First-principles data

formula & space group & system & method & remark & result & expt. \\
\hline
CaYAg$_2$Sn$_2$ intermetallic & P-3m1, No. 164 & - & SOGGA & - & formation energy -0.59 eV atom⁻¹ & - \\
LiCdI$_3$ (lithium cadmium iodide) & C2/m, No. 12 & - & optB88-vdW & - & harmonic mean of the directional hole effective masses 0.878 m_e & - \\
TaNbTe (tantalum niobium telluride) & P4mm, No. 99 & - & N12-SX & - & theoretical band gap 0.00 eV & - \\
KB2SbO6 & R-3 & - & optB88-vdW & - & Voigt–Reuss–Hill shear modulus 37.69 GPa; aggregate Young's modulus Y (VRH) 95.40 GPa; elastic stiffness constant C$_{11}$ 184.3 GPa; elastic stiffness constant C$_{12}$ 40.90 GPa; elastic stiffness constant C$_{13}$ 44.39 GPa & - \\
Ga4TeSe3 & Cm & - & SevenNet-0+D3(BJ) (machine-learned potential) & - & volume 26.0 Å³/atom & - \\
S & P3221 & +4.5% biaxial strain in the (11-20) plane & evGW@r2SCAN & - & theoretical band gap 4.12 eV & unstrained S (native sulfur, Fddd): band gap = 2.6 eV (approximate) \\
C$_6$H$_6$N$_2$O$_2$Te & P-1, No. 2 & - & DSH & - & theoretical band gap 4.26 eV & - \\
ordered YSe$_{0.8}$S$_{0.2}$ & I4/mmm, No. 139 & - & HSE06 & - & density of states within about 0.2 eV of the Fermi energy 0.413 states/eV per atom & - \\
Pt$_5$Ni$_4$Co intermetallic & P4/mmm, No. 123 & strained +1.8% in shear between [110] and [001] & PBEsol & - & density of states within about 0.2 eV of the Fermi energy 1.437 states/eV per atom; spin polarisation near the Fermi level -42.31 %; maximum spin magnetic moment on a single atom 1.866 μB; ΔE vs. the undeformed cell 1.826 meV/atom; τ$_{shear}$ 2.481 GPa & - \\
A-type Dy$_2$O$_3$ & - & - & r²SCAN & - & volume 13.6 Å³/atom & Dy2O3 (Ia-3): volume = 15.01 Å³/atom (diffraction) \\
Pt$_3$Ni$_3$Mg$_2$ intermetallic & Pmmm, No. 47 & - & SevenNet-0 (machine-learned potential) & without LO-TO splitting & ω$_{max}$(Γ) 323 1/cm & - \\
W$_5$Al intermetallic & C2/m, No. 12 & - & PET-OMat-S (machine-learned potential) & - & lowest Γ-point phonon frequency excluding acoustic modes (imaginary reported as negative) 113.0 1/cm & - \\